SevenNet-l3i5 (machine-learned potential) predicts that ZrPt3Si4 (Pm) has a volume of 16 Å³ per atom.
GFN1-xTB (tight binding) gives 4H-SiC (biaxial ε_∥ = +3.6%, (0001) plane) a volume of 12 Å³ per atom. In the lab, unstrained SiC (51-layer polytype, R3m) shows a volume of 10.34 Å³/atom (diffraction).
MACE-MPA-0+D3(BJ) (machine-learned potential) predicts that ordered Ge1.5Si1.5N4 (R3) (biaxial ε_∥ = -1.5%, (0001) plane) has a volume of 10 Å³ per atom.
PET-OMat-S (machine-learned potential) predicts that SrAgOF (P4/nmm) (at 2 GPa) has a volume of 16 Å³ per atom.
LDA predicts that Ga4P2AsSb (Cm) has a volume of 22 Å³ per atom.
PBEsol gives zinc-blende CdTe a volume of 34 Å³ per atom. When CdTe (F-43m) is measured, the volume is 34.01 Å³/atom (diffraction).
PBEsol predicts that fcc Ni has a volume of 10 Å³ per atom. As measured, Ni (Fm-3m) has a volume of 10.94 Å³/atom (293 K, diffraction).
WC gives GaAlNP (P3m1) a volume of 15 Å³ per atom.
r²SCAN gives Cu3Au-type PaIr3 (biaxial ε_∥ = -2.4%, (001) plane) a volume of 16 Å³ per atom. In experiments on unstrained PaIr3 (Pm-3m), the volume is 16.57 Å³/atom (diffraction).
MACE-MPA-0 (machine-learned potential) gives WSi2 (P6/mmm) a volume of 14 Å³ per atom. When WSi2 (I4/mmm) is measured, the volume is 13.48 Å³/atom (diffraction).
PET-OMAD-S (machine-learned potential) gives Lu3ZrSe4 (Pm-3m) a volume of 21 Å³ per atom.
PET-MAD-S 1.6 (machine-learned potential) gives PtAgCuAl (Pmmm) a volume of 14 Å³ per atom.